Calculations on TiTa₃Co₈ (P4̄m2) with DFT-PBE yield a density of electronic states g(E) within roughly 0.4 eV on either side of the Fermi level of 1.403 states/eV per atom, a spin polarization P close to the Fermi level of -12.44 % and a largest local spin magnetic moment μ_spin of 0.370 μ_B. With DFT-r2SCAN, we obtain for Lu₂Zn₁₇ (R3̄m) (+2.4% biaxial strain in the (0001) plane, other dimensions held) a density of electronic states g(E) within roughly 0.4 eV on either side of the Fermi level of 0.222 states/eV per atom, a total energy per atom referenced to zero strain of 12.11 meV atom⁻¹ and a mean biaxial stress (tension positive) of 5.032 GPa. Calculations on ReSeS (P-6m2) (on the lattice of WSeS) with DFT (LDA) yield a density of electronic states g(E) within roughly 0.4 eV on either side of the Fermi level of 0.789 states/eV per atom and a largest local spin magnetic moment μ_spin of 0.001 μ_B. Calculations on In2Al4N5P (P3m1) (-0.5% biaxial strain in the (0001) plane) with DFT-PBEsol yield a density of electronic states g(E) within roughly 0.4 eV on either side of the Fermi level of 0.047 states/eV per atom, a total energy per atom referenced to zero strain of 0.630 meV atom⁻¹ and a mean biaxial stress (tension positive) of -1.326 GPa. With PBE+D3(BJ), we obtain for Mo3VS8 (P-6m2) (-4.5% biaxial strain in the (0001) plane, other dimensions held) a density of electronic states g(E) within roughly 0.4 eV on either side of the Fermi level of 0.217 states/eV per atom, a spin polarization P close to the Fermi level of -4.15 %, a largest local spin magnetic moment μ_spin of 0.234 μ_B, a total energy per atom referenced to zero strain of 65.08 meV atom⁻¹ and a mean biaxial stress (tension positive) of -14.64 GPa. With DFT-PBEsol, we obtain for ReMoO₆ (P6/mmm) (+3% biaxial strain in the (10-10) plane, other dimensions held) (remark: doubtful) a density of electronic states g(E) within roughly 0.4 eV on either side of the Fermi level of 0.248 states/eV per atom and a total energy per atom referenced to zero strain of 36.88 meV atom⁻¹. Calculations on RbTe₂O₆ (Fd3̄m) (on the lattice of KTe2O6) with DFT-PBE yield a density of electronic states g(E) within roughly 0.4 eV on either side of the Fermi level of 0.075 states/eV per atom. With DFT-PBEsol, we obtain for indium monoantimonide (Pmmn) a density of electronic states g(E) within roughly 0.4 eV on either side of the Fermi level of 0.565 states/eV per atom. With vdW-DF-C09, we obtain for TaWMo₂N₄ (P3m1) a density of electronic states g(E) within roughly 0.4 eV on either side of the Fermi level of 0.408 states/eV per atom. Calculations on Mn3NiCu2Al6 (P2/m) with DFT (LDA) yield a density of electronic states g(E) within roughly 0.4 eV on either side of the Fermi level of 0.516 states/eV per atom, a spin polarization P close to the Fermi level of -22.11 % and a largest local spin magnetic moment μ_spin of 2.033 μ_B. Calculations on rock salt copper monoxide with DFT-PBE yield a density of electronic states g(E) within roughly 0.4 eV on either side of the Fermi level of 0.766 states/eV per atom. Calculations on Ga4Al2Sb2PN3 (Pm) with DFT (LDA) yield a density of electronic states g(E) within roughly 0.4 eV on either side of the Fermi level of 0.224 states/eV per atom. With revPBE, we obtain for InAgO (Cmme) (at 15 GPa) a density of electronic states g(E) within roughly 0.4 eV on either side of the Fermi level of 0.154 states/eV per atom. With PBE+rVV10L, we obtain for In3B5N8 (P3m1) a density of electronic states g(E) within roughly 0.4 eV on either side of the Fermi level of 0.254 states/eV per atom. With DFT-PBE, we obtain for Lu₂CuGa₈ (P4/mmm) a density of electronic states g(E) within roughly 0.4 eV on either side of the Fermi level of 0.373 states/eV per atom. Calculations on Hf₅Nb₃C₈ (P4/mmm) (+1.5% biaxial strain in the (100) plane) with DFT (LDA) yield a density of electronic states g(E) within roughly 0.4 eV on either side of the Fermi level of 0.254 states/eV per atom. Calculations on TiSiGe (Pnma) with DFT-PBE yield a density of electronic states g(E) within roughly 0.4 eV on either side of the Fermi level of 0.603 states/eV per atom. With r²SCAN+D4, we obtain for NaLi₂Te₃ (P6̄2m) a density of electronic states g(E) within roughly 0.4 eV on either side of the Fermi level of 0.324 states/eV per atom. Calculations on InAuO (P4₂22) with SCAN yield a density of electronic states g(E) within roughly 0.4 eV on either side of the Fermi level of 0.212 states/eV per atom. With DFT-PBEsol, we obtain for CdNi2O4 (Fd-3m) (+1.5% biaxial strain in the (110) plane, other dimensions held) a density of electronic states g(E) within roughly 0.4 eV on either side of the Fermi level of 0.544 states/eV per atom, a spin polarization P close to the Fermi level of 68.62 %, a largest local spin magnetic moment μ_spin of 0.744 μ_B, a total energy per atom referenced to zero strain of 5.136 meV atom⁻¹ and a mean biaxial stress (tension positive) of 5.450 GPa. Calculations on Al₃Ga₃N₄Sb₂ (Amm2) with optB88-vdW (remark: doubtful) yield a density of electronic states g(E) within roughly 0.4 eV on either side of the Fermi level of 0.261 states/eV per atom. With DFT-r2SCAN, we obtain for NaWOH₃ (P1̄) a density of electronic states g(E) within roughly 0.4 eV on either side of the Fermi level of 0.258 states/eV per atom. With AM05, we obtain for HfTiV2O8 (Cmm2) a density of electronic states g(E) within roughly 0.4 eV on either side of the Fermi level of 0.372 states/eV per atom, a spin polarization P close to the Fermi level of 87.36 % and a largest local spin magnetic moment μ_spin of 1.018 μ_B. With DFT-PBE, we obtain for C14 HfAl₂ (+0.8% biaxial strain in the (0001) plane) a density of electronic states g(E) within roughly 0.4 eV on either side of the Fermi level of 0.374 states/eV per atom, a total energy per atom referenced to zero strain of 1.748 meV atom⁻¹ and a mean biaxial stress (tension positive) of 2.079 GPa. Calculations on W₄S₃Te₅ (Pm) with DFT-r2SCAN yield a density of electronic states g(E) within roughly 0.4 eV on either side of the Fermi level of 0.231 states/eV per atom. Calculations on W₃ZrS₆Se₂ (Imm2) with rev-vdW-DF2 yield a density of electronic states g(E) within roughly 0.4 eV on either side of the Fermi level of 0.313 states/eV per atom. Calculations on AgCu₅Sn₂ (Pm) (+2% biaxial strain in the (100) plane) with DFT-PBEsol yield a density of electronic states g(E) within roughly 0.4 eV on either side of the Fermi level of 0.262 states/eV per atom, a total energy per atom referenced to zero strain of 4.790 meV atom⁻¹ and a mean biaxial stress (tension positive) of 2.827 GPa. With rVV10, we obtain for Cd3Ge2MgO6 (P4mm) (on the lattice of Cd3Sn2MgO6) (remark: doubtful) a density of electronic states g(E) within roughly 0.4 eV on either side of the Fermi level of 0.113 states/eV per atom. With DFT-PBEsol, we obtain for TiTaNb₂Co₈ (R3m) (+3% biaxial strain in the (0001) plane) a density of electronic states g(E) within roughly 0.4 eV on either side of the Fermi level of 1.542 states/eV per atom, a total energy per atom referenced to zero strain of 31.24 meV atom⁻¹ and a mean biaxial stress (tension positive) of 13.25 GPa. With DFT (LDA), we obtain for TiCr₂Ta₃C₆ (P3) a density of electronic states g(E) within roughly 0.4 eV on either side of the Fermi level of 0.505 states/eV per atom. Calculations on CoPt (P63/mmc) (spins alternating (0001) planes) with TPSS yield a density of electronic states g(E) within roughly 0.4 eV on either side of the Fermi level of 1.419 states/eV per atom and a largest local spin magnetic moment μ_spin of 1.787 μ_B. In the lab, CoPt (P4/mmm) shows an ordered moment of 1.7 μB (powder, for Co, neutron diffraction). With DFT (LDA), we obtain for TiVO4 (Pc) a density of electronic states g(E) within roughly 0.4 eV on either side of the Fermi level of 0.395 states/eV per atom, a spin polarization P close to the Fermi level of 70.18 % and a largest local spin magnetic moment μ_spin of 0.712 μ_B.